Calculated properties

GeNiPdSi (#6) by SevenNet-0 (machine-learned potential) => Hill-averaged shear modulus GH 29.22 GPa, isotropic Young's modulus in the Voigt–Reuss–Hill (VRH) scheme 81.97 GPa
CHf4N2 (#67), at 5 GPa by r2SCAN => density of states within about 0.4 eV of the Fermi energy 0.448 states/eV per atom
fluorite CaF2 by PBE => K0 79 GPa; vs lab value: bulk modulus = 84 GPa
MgZnTe2 (P-4m2) by PBE => lowest zone-center optical phonon frequency (negative if imaginary) 56.97 cm⁻¹
Ga6Se7 (#11), +1.5% biaxial strain in the (001) plane by PBEsol => lattice parameter a 8.916 angstrom, lattice parameter b 3.883 angstrom, lattice constant c 16.37 angstrom, calculated density 5.785 g cm⁻³, mean nearest-neighbour distance 2.546 angstrom, longest Se–neighbour distance in the first coordination sphere 2.780 angstrom
O6Pb2TaTi (#123) by SevenNet-0 (machine-learned potential) => Hill-averaged shear modulus GH 67.65 GPa, isotropic Young's modulus in the Voigt–Reuss–Hill (VRH) scheme 178.4 GPa, elastic stiffness c11 303.9 GPa, elastic stiffness c12 103.4 GPa, elastic stiffness c13 101.9 GPa, elastic stiffness c33 257.9 GPa
ClO8Pb2Se2V (#4) by r2SCAN => V/N 15.8 A^3/atom; vs lab value: volume = 15.75 Å³/atom (293 K, diffraction)
α-O4Sr2V by WC => density of states within about 0.2 eV of the Fermi energy 0.338 states/eV per atom, spin polarisation of the electronic states near the Fermi level 83.02 %, maximum atom-resolved spin moment 0.684 μ_B
Pb2GeSi5 (Cm) by PBE => Pb-site bond length averaged over the 4 nearest neighbours 2.698 angstrom
cubic CaO3Si perovskite by PBE => ΔHf -2.80 eV per atom; vs lab value: CaO3Si (wollastonite, P-1): formation enthalpy = -390.6 kcal/mol (298 K)
Cd3Cu2O8Sn3 (#5) by r2SCAN => hole effective mass (harmonic mean over directions) 1.137 mₑ
C8Nb3Ta5 (#160), +0.75% uniaxial strain along [0001] by PBE => mean strain normal to the load axis -0.195 %